Simulation summary

mBEEF run on KAuH3 (I4/mmm), Ca substituting for K, 1 in 8 finished: calculated widest band gap in the vicinity of the Fermi level = 1.307 eV, calculated ε(lowest unoccupied) − ε(highest occupied) = 0.000 eV
HSE run on tetragonal YCu4Zn2 (100) surface (I4/mmm, #139), 9.5 Å thick finished: work function = 4.1 eV
GGA-PBEsol run on monoclinic ordered Sn0.1Si0.9 (Cm, #8), In_Si defect (site 4 of 5), 1 out of 45 (remark: doubtful) finished: substitutional energy = 0.9 eV
BLYP run on B2 CsAu finished: calculated electronic band gap = 1.5 eV; vs measured: optical gap = 2.6 eV (optical absorption)
HSE run on tetragonal Mg4YPt2 (P4_2/mnm, #136), neutral Vac_Pt defect, 28-atom simulation cell, with respect to the elemental phases (remark: doubtful: it includes the strain energy of another functional's geometry) finished: formation enthalpy = 2.9 eV
MACE-MPA-0 (machine-learned potential) run on cubic IrO2 (Pa-3, #205) finished: cell volume per atom = 10 Å^3/atom; vs measured: IrO2 (P42/mnm): volume = 10.68 Å³/atom (diffraction)
GGA-PBEsol run on hexagonal Co3Pd (P-6m2, #187) finished: cell volume per atom = 12 Å^3/atom
optB88-vdW run on MgTi2Pt2 (P4/mbm), (100) surface, 3.8 Å film finished: work function = 4.3 eV
MS2 run on RbKNaSb (F-43m), (110) surface, 8.6 Å film (remark: doubtful: it includes the strain energy of another functional's geometry) finished: surface energy = 0.3 J/m2
HSE run on Au3Ag7In2 (P2/m) finished: density of states within about 0.4 eV of the Fermi energy = 0.266 states/eV per atom
rVV10 run on orthorhombic Ca3Al2Si2 (010) surface (Immm, #71), 11.1 Å thick finished: calculated electronic band gap = 0.0 eV
r²SCAN run on orthorhombic V12Al3Sn (Pmmm, #47), neutral Va_Al defect (site 1 of 2), calculated in a cell of 32 atoms finished: density of states within about 0.4 eV of the Fermi energy = 1.216 states/eV per atom